Simulation summary

Formula & Symmetry & lab value & Method & Cell volume per atom [Å^3/atom] \\
\hline
Rb2KAgO & P4/mmm & - & r²SCAN+rVV10 & 32.1 \\
TbMn₂ & Cmcm & TbMn2 (Fd-3m): volume 18.65 Å³/atom (diffraction) & r2SCAN & 19.6 \\
Sc2Cu2Ge3 & Cmcm & - & r2SCAN & 16.4 \\
CsScSnF6 & P3 & - & r2SCAN & 19.9 \\
PdPt₃Al₄ & R3 & - & r2SCAN & 14.5 \\
RbAgMnTe₂ & Cmme & - & r²SCAN+rVV10 & 32.0 \\
BaAg4In2Al & R-3m & - & r2SCAN & 23.5 \\
BaHf₄N₆ & Cmcm & - & r2SCAN & 13.6 \\
BaAuP & P2₁3 & - & r²SCAN+rVV10 & 25.5 \\
PdCu₂Ag & Cmmm & - & r2SCAN & 13.8 \\
La₃CoSb & Pm3̄m & - & r²SCAN+rVV10 & 28.8 \\
KNp₂Br₆ & C2/m & - & r²SCAN+rVV10 & 37.1 \\
YScRu & I4mm & - & r2SCAN & 22.5 \\
RhZn & C2/m & - & r2SCAN & 13.6 \\
Rb₂PoCl₄ & I4/mmm & - & r²SCAN+rVV10 & 33.4 \\
SnV₆O₁₂ & R3̄ & - & r²SCAN+U & 10.1 \\
Y₂PtGa₂ & C2/m & - & r2SCAN & 21.4 \\
MgZrNiIr & F-43m & - & r2SCAN & 15.8 \\
Ba₂Ag₃In₄Sn & P4̄m2 & - & r2SCAN & 27.6 \\
La₂AgGa₃ & P3m1 & - & r2SCAN & 24.1 \\
Zr₆AuZn₅ & Immm & - & r2SCAN & 18.7 \\
La5Au2O2 & Fmmm & - & r²SCAN+rVV10 & 26.2 \\
Cd3(PO4)2 & P21/c & Cd3(PO4)2 (Cmce): volume 12.59 Å³/atom (diffraction) & r2SCAN & 13.3 \\
Gd4Fe4O11 & P1 & - & r²SCAN+U & 12.3 \\
La₂PtAs₂ & P6₃/mmc & - & r²SCAN+rVV10 & 25.1 \\
C₁₄H₁₂FNO₂ & Pc & - & r²SCAN+rVV10 & 9.3 \\
La₂Co₄Ge₃As & P4mm & - & r2SCAN & 17.2 \\
Gd3Al2 & P42/mnm & - & r2SCAN & 26.5 \\
Ag3PdBr7 & Cm & - & r²SCAN+rVV10 & 27.7 \\
LaCu₂Ag & R3̄m & - & r2SCAN & 20.2 \\
Mn₄B₃ & Pnma & - & r2SCAN & 8.9 \\
Mg7TiH16 & Fm-3m & - & r2SCAN & 8.5 \\